Computed values

CaF₂ (calcium fluoride) (Pnnm) was studied in sX-LDA, where its theoretical minimum direct band gap equals 8.927 eV. Experimentally, CaF2 (Fm-3m) has a smallest direct gap of 12.1 eV (far-UV reflectance).
Sc₂S₃ (scandium sulfide) (C2/m) was studied in HSE06 hybrid DFT, where its theoretical minimum direct band gap equals 2.540 eV. As measured, Sc2S3 (Fddd) has a band gap of 2.8 eV.
cubic spinel CdIn₂O₄ (-0.5% uniaxial strain along [001]) was studied in PBE0, where its theoretical minimum direct band gap equals 3.327 eV, its strain-induced change in total energy equals 0.101 meV/atom and its uniaxial stress (+ tensile, − compressive) equals -0.473 GPa.
Within mBJ, SnGe2Si5 (Pmm2) is found to have a theoretical minimum direct band gap of 0.992 eV.
CdAl₄P₄Te (R3m) (+2% uniaxial strain along [11-20]) was studied in HSE06 hybrid DFT, where its theoretical minimum direct band gap equals 1.507 eV.
HfSnPt2Se8 (P2/m) was studied in HSE06 hybrid DFT, where its theoretical minimum direct band gap equals 1.373 eV.
Ga3GeCN3 (Pm) was studied in HSE12, where its theoretical minimum direct band gap equals 3.645 eV.
Rb₂AuI (rubidium gold iodide) (P4/mmm) was studied in HSE12s, where its theoretical minimum direct band gap equals 2.719 eV.
K₂PdS₂ (potassium palladium sulfide) (Immm) was studied in DFT (PBEsol), where its theoretical minimum direct band gap equals 1.605 eV.
Within sX-LDA, Y₂O₂Se (P3̄m1) is found to have a theoretical minimum direct band gap of 2.957 eV.
Within SCAN0, stannite Ag₂ZnSnTe₄ is found to have a theoretical minimum direct band gap of 1.159 eV.
TlOCl (Pmmn) was studied in HSE06+D3(BJ), where its theoretical minimum direct band gap equals 2.344 eV.
Within WC, wurtzite BeO (P6₃mc) (-2.25% uniaxial strain along [0001], other dimensions held) is found to have a theoretical minimum direct band gap of 7.539 eV. Measurements on unstrained BeO (P63mc) find a band gap of 10.6 eV.
Within DFT (PBEsol), BaSnF₄ (barium tin fluoride) (Amm2) (on the lattice of BaGeF4) is found to have a theoretical minimum direct band gap of 4.229 eV.
ordered Sn₀.₁Ge₀.₉ (Cm) was studied in HSE06 hybrid DFT, where its theoretical minimum direct band gap equals 0.341 eV. Measurements on Sn0.1Ge0.9 (alloy, Fd-3m) find a smallest direct gap of 0.53 eV (film, 59 nm, 82 K, photovoltage spectroscopy).
MgCu₂SiTe₄ (I4̄2m) was studied in r2SCAN meta-GGA, where its theoretical minimum direct band gap equals 1.073 eV.
K₂PbSTe (P2₁/m) was studied in HISS+SOC, where its theoretical minimum direct band gap equals 1.771 eV.
IrSF (P3m1) (at 2 GPa) was studied in vdW-DF-C09, where its theoretical minimum direct band gap equals 1.855 eV.
RbIrSe₂ (rubidium iridium selenide) (R3̄m) was studied in RS-DDH, where its theoretical minimum direct band gap equals 1.846 eV.
TlCdRhBr₆ (thallium cadmium rhodium bromide) (P312) was studied in HSE06 hybrid DFT, where its theoretical minimum direct band gap equals 2.846 eV.
MgAg₂GeS₄ (I4̄2m) was studied in HSE06 hybrid DFT, where its theoretical minimum direct band gap equals 2.000 eV.
Within HSEsol, GaN (P42/mnm) (at 8 GPa) is found to have a theoretical minimum direct band gap of 3.387 eV. Experimentally, GaN (2H, P63mc) at ambient pressure has a band gap of 3.44 eV (direct).
MgZn₂O₃ (magnesium zinc oxide) (P3̄m1) was studied in DD-r²SCANH, where its theoretical minimum direct band gap equals 4.664 eV. Measurements on MgZn2O3 (alloy, P63mc) find a band gap of 3.99 eV (film, optical transmission).
Within RS-DDH, Sr₂MgN₆C₆O₆ (R3̄) is found to have a theoretical minimum direct band gap of 7.038 eV.